HoFeO3 (space group Pnma) / r2SCAN meta-GGA / volume 11 Å^3/atom [experiment: volume = 11.22 Å³/atom (diffraction)]
trigonal Li3Tl2Pb (space group P-3m1) / PBEsol, Reuss's bound at 300 K / BR (300 K, PBEsol) 28.5 GPa
orthorhombic K3PdCl5 (space group Pnma) / r2SCAN+rVV10 / mass per unit volume 2.57 g/cm^3 / energy above the lowest-energy combination of other phases 20 meV/atom / cohesion energy 3.31 eV atom⁻¹
rhombohedral NaLaO2 (space group R-3m), element: Na / r2SCAN, harmonic / lowest Γ-point optical phonon frequency (r2SCAN, negative if imaginary) 103 cm^-1 / maximum Γ-point phonon frequency ω_max (r²SCAN, no non-analytic term correction) 425 cm^-1 / r2SCAN minimum phonon frequency ω_min over cell-doubling modes (< 0 if imaginary) 33 cm^-1 / softest unstable phonon frequency calculated with the r2SCAN functional (negative, or 0 if there is none) 0 cm^-1 / highest phonon frequency calculated with r2SCAN 515 cm^-1 / r2SCAN phonon frequency averaged over all modes 226 cm^-1
tetragonal LaAgTa2O7 (space group I-4m2) / r2SCAN meta-GGA / optical dielectric constant calculated with r2SCAN 4.35
Y5Pt4 (space group P41212) / r2SCAN meta-GGA / formation energy per atom -1.2 eV atom⁻¹
hexagonal BaTaS3 (space group P63/mmc) / vdW-DF3-opt2 / mass per unit volume 6.02 g/cm^3 / energy above the lowest-energy combination of other phases -13 meV/atom / Fermi-level density of states 0.26 per eV per atom [experiment: density = 5.8 g/cm³ (hexagonal, BaVS3 type)]
monoclinic Al4CrO5(OH)5 (space group Cm) / r2SCAN meta-GGA / formation energy per atom -2.4 eV atom⁻¹